Calculated properties

formula	symmetry	system	measured	method	remark	result
Hf3Si2 (hafnium silicide)	P4/mbm	-	a = 6.988, c = 3.675 Å (X-ray diffraction)	DFT-PBEsol	-	average nearest-neighbor distance 2.606 angstrom; a-axis lattice constant 6.971 angstrom; unit cell dimension c 3.616 angstrom; d_avg (Hf site to first-shell neighbours) 2.750 angstrom
vanadium trichloride (VCl3)	R-3	-	-	DFT (LDA)	-	electronic DOS in a window of about ±0.2 eV centered on the Fermi energy 0.997 states/eV per atom; spin polarization near the Fermi level 100 %; highest spin magnetic moment among all atomic sites 1.680 μ_B
epsilon-diindium trisulfide	-	uniaxial strain ε = +1% along [11-20]	unstrained In2S3 (I41/amd): band gap = 2.1 eV	DFT-HSE06	-	computed electronic band gap 1.45 eV
HfZrNb6N8	Fmmm	-	-	DFT-r2SCAN	-	volume per atom 11.0 Å3/atom
VPd7	I4/mmm	+1% biaxial strain in the (110) plane	-	DFT-r2SCAN	-	volume per atom 14.8 Å3/atom
SrMnIn3 intermetallic	Pm-3m	under uniaxial strain of +2% in the [001] direction, other dimensions fixed	-	DFT-PBEsol	-	computed electronic band gap 0.00 eV
aluminium nitride (AlN)	Fm-3m	uniaxial strain ε = -1% along [110]	AlN (F-43m): smallest direct gap = 5.93 eV (film, spectroscopic ellipsometry)	DFT-HSE06	-	computed minimum direct band gap 7.415 eV; directionally averaged hole effective mass (harmonic mean) 0.570 m₀; elastic strain energy 1.582 meV/atom; longitudinal stress in uniaxial tension (+) or compression (−) -6.069 GPa
Li2TaBiO6 (lithium tantalum bismuth oxide)	R3	-	-	DFT-HSE06	-	computed minimum direct band gap 3.176 eV; median photon energy of the optical transitions 7.524 eV
C16H10ZnN4S4	C2	-	-	rVV10	doubtful	average electron effective mass 3.37 m₀
HgZn3S2Se2	R3m	-	-	Stillinger-Weber (force field)	-	G_Hill 26.68 GPa; Hill Young's modulus EH 71.46 GPa; stiffness matrix element C11 105.5 GPa; stiffness matrix element C12 54.61 GPa; stiffness matrix element C13 55.79 GPa; stiffness matrix element C33 126.0 GPa
BaScAlO4 (barium scandium aluminum oxide)	Imma	-	-	RPA@r²SCAN	-	formation energy per atom -3.18 eV per atom
CaHfN2O8	P-3	-	-	DFT (LDA)	doubtful	average electron effective mass 3.97 m₀
As4GeIn2Zn	I-42m	-	-	DFT (LDA)	-	formation energy per atom -0.15 eV per atom
C6H10Cl4N4Sn	P-1	-	-	rVV10	without LO-TO splitting	ω_max(Γ) 3211 cm^-1
SnReS2Se2	P-3m1	-	-	DFT (LDA)	-	electronic DOS in a window of about ±0.2 eV centered on the Fermi energy 0.641 states/eV per atom; spin polarization near the Fermi level 41.04 %; highest spin magnetic moment among all atomic sites 0.664 μ_B
MnAl2 intermetallic	P4/mmm	-	-	DFT-r2SCAN	-	stiffness matrix element C12 -11.42 GPa; stiffness matrix element C13 28.51 GPa; stiffness matrix element C33 298.2 GPa; stiffness matrix element C44 66.65 GPa; highest spin magnetic moment among all atomic sites 2.232 μ_B; Poisson's ratio (Hill) 0.187
CdHfPd2 intermetallic	Fm-3m	-	-	DFT-PBEsol	-	electronic DOS in a window of about ±0.2 eV centered on the Fermi energy 0.553 states/eV per atom; average vF 5.753 10⁵ m/s; G_Hill 40.08 GPa; Hill Young's modulus EH 111.1 GPa; stiffness matrix element C11 182.4 GPa; stiffness matrix element C12 151.8 GPa
MoGa	I41/amd	-	-	MACE-MPA-0 (machine-learned potential)	-	formation energy per atom 0.10 eV per atom
Ag4CuNiSn2 intermetallic	Pm	-	-	DFT-PBEsol	-	formation energy per atom 0.00 eV per atom
Nb3SnGe5 (niobium tin germanide)	C2	in the unit cell of V3SnGe5	-	SOGGA11	-	electronic DOS in a window of about ±0.2 eV centered on the Fermi energy 0.392 states/eV per atom
MgLa2C2 (magnesium lanthanum carbide)	I4/mmm	-	-	DFT-r2SCAN	-	volume per atom 21.6 Å3/atom
Ga2S2Te	Immm	-	-	WC	-	frequency of the lowest Γ-point optical mode (negative values denote imaginary frequencies) -110.8 cm^-1
Hf2TaSe6 (hafnium tantalum selenide)	R-3	under biaxial strain of +1.6% in the (0001) plane	-	HSE06+D3(BJ)	-	electronic DOS in a window of about ±0.2 eV centered on the Fermi energy 0.342 states/eV per atom
GdAg2In intermetallic	Pm-3m	-	-	DFT-PBEsol	-	computed electronic band gap 0.00 eV